DFT results

Task: estimate the WC result for B2 PdIn (biaxial ε<sub>∥</sub> = +1%, (111) plane).
Answer: atomic volume 17.3 Å3/atom

Task: estimate the r2SCAN+D3(BJ) result for monoclinic titanium tritelluride (space group P2<sub>1</sub>/m).
Answer: atomic volume 27.0 Å3/atom

Task: estimate the rigid-ion Morse (force field) result for NiAs-type BaO (space group P63/mmc).
Answer: atomic volume 20.9 Å3/atom

Q: What does HSE06 hybrid DFT give for monoclinic CoNiCu<sub>10</sub> intermetallic (space group C2/m)?
A: The atomic volume is 11.9 Å3/atom.

Q: What does PET-MAD-S 1.6 (machine-learned potential) give for tetragonal InGa<sub>2</sub>P<sub>3</sub> (indium gallium phosphide) (space group I-4m2) (at p = 4 GPa)?
A: The atomic volume is 20.9 Å3/atom.

Task: estimate the r2SCAN+D3(BJ)-ATM result for trigonal TiPtSe<sub>4</sub> (titanium platinum selenide) (space group P-3m1).
Answer: atomic volume 22.1 Å3/atom

Task: estimate the MACE-MPA-0+D3(BJ) (machine-learned potential) result for orthorhombic chlorotrifluoromethane (space group Cmc2<sub>1</sub>) (at p = 8 GPa).
Answer: atomic volume 12.2 Å3/atom

Task: estimate the SevenNet-0 (machine-learned potential) result for tetragonal YSbSe (space group I4/mmm).
Answer: atomic volume 26.0 Å3/atom

Task: estimate the r2SCAN meta-GGA result for Lu3N2 (space group P-3m1).
Answer: atomic volume 16.4 Å3/atom

Task: estimate the MACE-MPA-0 (machine-learned potential) result for monoclinic AlYO<sub>3</sub> (aluminum yttrium oxide) (space group P2<sub>1</sub>/m).
Answer: atomic volume 13.8 Å3/atom
When AlYO3 (P63/mmc) is measured, the volume is 12.34 Å³/atom (diffraction).

Task: estimate the r2SCAN+SOC result for orthorhombic Au<sub>3</sub>Ag intermetallic (space group Pmm2).
Answer: atomic volume 17.3 Å3/atom

Q: What does r2SCAN meta-GGA give for rhombohedral AlZn<sub>3</sub> intermetallic (space group R-3m)?
A: The atomic volume is 14.9 Å3/atom.